Calculated properties

According to DFT-LDA, a neutral arsenic vacancy defect in CuAu-ordered Ga2PAs (32-atom cell) (remark: doubtful) has a net μ_spin per cell of 0.213 Bohr magnetons and a maximum atom-resolved spin moment of 0.023 Bohr magnetons.
In the lab, TiO2 (Pbcn) shows a band gap of 3.18 eV (powder, nanostructure, valence-loss EELS and UV-VIS diffuse reflectance). According to HSE06 hybrid DFT, a neutral titanium vacancy defect in TiO2-II [No. 60] (24-atom cell) has a calculated largest gap near EF of 1.703 eV, a calculated highest occupied to lowest unoccupied eigenvalue gap of 0.043 eV, a net μ_spin per cell of 4 Bohr magnetons and a maximum atom-resolved spin moment of 0.708 Bohr magnetons.
According to r²SCAN+D3(BJ), a 2D sheet of 2H-GaS (4 layers) has a CBM depth below vacuum of 3.85 eV.
According to r2SCAN meta-GGA, Fe substituting for Ti in TiTaW2Mo4 [R-3m] (1 in 4) (remark: doubtful) has a net μ_spin per cell of 1.861 Bohr magnetons.
According to r²SCAN+rVV10, the (1 0 0) face of Hf3C2N [No. 12] (20.5 Å film) has a calculated bandgap of 0.00 eV.
At the DFT (PBEsol) level, the (1 0 0) face of TiSi [No. 65] (9.0 Å film) shows an average DOS within approximately ±0.2 eV of the Fermi level of 0.778 states/eV per atom.
According to DFT (PBEsol), a carbon-for-nitrogen substitution (site 2 of 8) in Ga7AlN8 [No. 8] (12.5% C) (remark: doubtful) has a net μ_spin per cell of 0.137 Bohr magnetons and a maximum atom-resolved spin moment of 0.052 Bohr magnetons.
According to MACE-MPA-0 (machine-learned potential), the (10-10) face of PbCdTe2 [No. 166] (5.2 Å film) has a surface energy per unit area of 0.18 J/m^2.
According to DFT (PBEsol), the (100) surface of WCu [P4/nmm] (4.8 Å film) has an average DOS within approximately ±0.2 eV of the Fermi level of 0.774 states/eV per atom.
According to DFT (PBE), Zr3C2N [Immm] has a heat of formation of -1.25 eV per atom.
According to DFT (PBE), a phosphorus-for-sulfur substitution in NbSnS2 [No. 194] (1 in 16) (remark: doubtful) has an average DOS within approximately ±0.4 eV of the Fermi level of 0.362 states/eV per atom.
At the WC level, B1 YN shows a G_Hill of 127.6 GPa, a polycrystalline Young's modulus (Hill) of 306.2 GPa, an elastic stiffness coefficient c11 of 344.6 GPa, an elastic stiffness coefficient c12 of 82.50 GPa, an elastic stiffness coefficient c44 of 125.4 GPa and a Poisson's ratio (Hill) of 0.200.